DFT results

Formula & Symmetry & Case & experimental value & Method & Cell volume per atom [Å³ per atom] \\
\hline
Mn$_{3}$Fe$_{8}$Co & R32, rhombohedral & -2.25% uniaxial strain along [1-100] & - & PET-OMat-S (machine-learned potential) & 10.2 \\
Gd$_{2}$Au$_{2}$Pb & P4/mbm, tetragonal & - & - & PBE+U & 25.2 \\
RuSn$_{2}$ & I4/mcm, tetragonal & at 20 GPa & RuSn2 (I4/mcm) at ambient pressure: volume = 19.37 Å³/atom (diffraction) & GGA-PBEsol & 17.2 \\
WVSn$_{2}$S$_{8}$ & C2/m, monoclinic & -0.75% uniaxial strain along [010] & - & GGA-PBEsol & 21.6 \\
ZnGeH$_{6}$ & Imma, orthorhombic & - & - & GGA-PBE & 12.8 \\
gamma-TiH & P42/mmc & +1.2% biaxial strain in the (001) plane & - & r²SCAN & 10.1 \\
GeAs$_{2}$S$_{2}$Te$_{2}$ & Cm, monoclinic & - & - & LDA & 24.8 \\
ordered SnS$_{1.5}$Se$_{0.5}$ & P3m1, trigonal & +1% biaxial strain in the (0001) plane & - & PBEsol+D3(BJ) & 22.1 \\
rock-salt titanium(III) nitride & - & - & volume = 9.49 Å³/atom (diffraction) & PBE+D3(BJ)-ATM & 9.4 \\
Sc$_{5}$InN$_{6}$ & P2/m, monoclinic & +1.6% biaxial strain in the (001) plane & - & MACE-MPA-0 (machine-learned potential) & 12.0 \\
ordered In$_{0.25}$Ga$_{0.25}$Al$_{0.5}$Sb & No. 1 & P1-type order, 54% pairs of dissimilar atoms & - & GGA-PBEsol & 30.4 \\
PtNiAl$_{3}$ & P3m1, trigonal & at 12 GPa & - & CHGNet 0.3.0 (machine-learned potential) & 14.0 \\